Calculated properties

Task: estimate the EAM (force field) result for CoPt (P-3m1).
Answer: shear modulus (Hill average) 63.83 GPa, Young's modulus (Hill average) 175.3 GPa, elastic constant C11 329.4 GPa, elastic constant C12 210.1 GPa, elastic constant C13 172.6 GPa and elastic constant C33 309.2 GPa
Measurements on CoPt (phase not stated) find a Young's modulus of 196.13 GPa (tempered after quenching, partly ordered).

Q: What does vdW-DF-C09 give for the (11-20) surface of SrMgPd2 (R-3m) (9.0 Å film)?
A: The computed band gap is 0.00 eV.

Q: What does PET-MAD-S 1.6 (machine-learned potential) give for Cs2ZnSi (Cmcm)?
A: The shear modulus (Hill average) is 7.07 GPa, the Young's modulus (Hill average) is 18.41 GPa, the Poisson's ratio (Hill average) is 0.303, the longitudinal speed of sound in a polycrystal is 2.518 km/s, the transverse speed of sound in a polycrystal is 1.338 km/s and the elastic Debye temperature is 132.7 K.

Q: What does PBEsol give for a (001)-oriented surface of ordered Ge0.5Si0.5O2 (P-42_1m) (16.8 Å film)?
A: The ionization energy is 6.34 eV.

Q: What does rVV10 give for Ta2NbMo2S10 (Cm)?
A: The density of states within about 0.4 eV of the Fermi level is 0.449 states/eV per atom.

Q: What does HSE06 give for MgV2O4 (I4_1/amd)?
A: The density of states within about 0.4 eV of the Fermi level is 0.001 states/eV per atom and the largest spin moment on one atom is 1.636 μB.
When MgV2O4 (I41/amd) is measured, the ordered moment is 0.7 μB (for V, neutron diffraction).

Q: What does PET-OMAD-S (machine-learned potential) give for a (001)-oriented surface of V2Mo5 (C2/m) (13.6 Å film)?
A: The surface energy is 3.42 J/m².

Q: What does vdW-DF2 give for a neutral indium-on-yttrium antisite (In_Y) in Y6In2CO (Fm-3m) (30-atom cell, from the pure elements) (remark: doubtful: it includes the strain energy of another functional's geometry)?
A: The formation energy is 1.77 eV.

Task: estimate the r2SCAN result for a neutral gold-on-indium antisite (Au_In) in Ca3Au2AgIn3 (P31m) (27-atom cell, from the pure elements).
Answer: formation energy -0.11 eV

Q: What does r2SCAN give for InBiS2 (R-3m)?
A: The density of states within about 0.4 eV of the Fermi level is 0.146 states/eV per atom.

Task: estimate the HSE06 result for a neutral Sr vacancy (3-fold site) in Sr5Pd2Sn (Fmmm) (32-atom cell).
Answer: density of states within about 0.4 eV of the Fermi level 0.440 states/eV per atom

Q: What does r²SCAN+rVV10 give for a (100)-oriented surface of CoPdNi (C2/m) (10.6 Å film)?
A: The density of states within about 0.2 eV of the Fermi level is 0.879 states/eV per atom, the spin polarisation near the Fermi level is -69.03 % and the largest spin moment on one atom is 2.128 μB.

Q: What does vdW-DF-cx give for an antimony atom occupying a selenium lattice site (Sb_Se) (site 1 of 2) in a sheet of Zr3S2Se4 (1 in 12) (remark: doubtful)?
A: The work function is 5.52 eV.

Q: What does HSE12s give for chalcopyrite copper aluminum ditelluride?
A: The computed widest gap near the Fermi level is 2.335 eV and the computed gap between filled and empty levels is 2.335 eV.
In the lab, it shows a band gap of 2.06 eV.

Q: What does r²SCAN+D3(BJ)-ATM give for a (110)-oriented surface of TiTaNb2N4 (P4mm) (8.6 Å film)?
A: The surface energy is 1.61 J/m².

Q: What does r2SCAN give for Ti2Ir3Sn2 (R3m)?
A: The formation energy is -0.66 eV per atom.

Q: What does HSEsol give for the (110) surface of InGaAs2 (I-42d) (8.3 Å film)?
A: The computed band gap is 1.64 eV.
When Ga0.5In0.5As (alloy) is measured, the band gap is 0.8 eV (polycrystal, 100 K, direct, n = 5e16 to 2.5e18 cm-3, photoconductivity).

Q: What does PBEsol give for a (100)-oriented surface of Hf2RuGe2 (P4/mbm) (12.8 Å film)?
A: The work function is 4.13 eV.

Q: What does PET-OMat-S (machine-learned potential) give for an antimony atom occupying a germanium lattice site (Sb_Ge) (site 3 of 4) in GeSiC (P1) (1 in 8)?
A: The substitution energy is 1.10 eV.

Task: estimate the HSE06 result for a (010)-oriented surface of Y6BSe3S2 (C2/m) (5.9 Å film).
Answer: computed band gap 0.00 eV

Task: estimate the PBEsol result for a platinum atom occupying a magnesium lattice site (Pt_Mg) in B1 magnesium oxide (1 in 27).
Answer: net spin moment of the cell 2 μB and largest spin moment on one atom 1.206 μB

Q: What does PBEsol give for a titanium atom occupying a molybdenum lattice site (Ti_Mo) in dimolybdenum carbide (Mo2C) (P-31m) (1 in 18)?
A: The substitution energy is -1.41 eV.

Q: What does PBEsol give for a neutral Co-on-Y antisite (next to 8 Ni) in Y3CoNi2 (P4/mmm) (24-atom cell, from the pure elements)?
A: The formation energy is 2.17 eV.

Task: estimate the r2SCAN result for Hf2Ir2Co2InAl (P-4m2).
Answer: density of states within about 0.4 eV of the Fermi level 0.282 states/eV per atom, spin polarisation near the Fermi level 79.79 % and largest spin moment on one atom 1.325 μB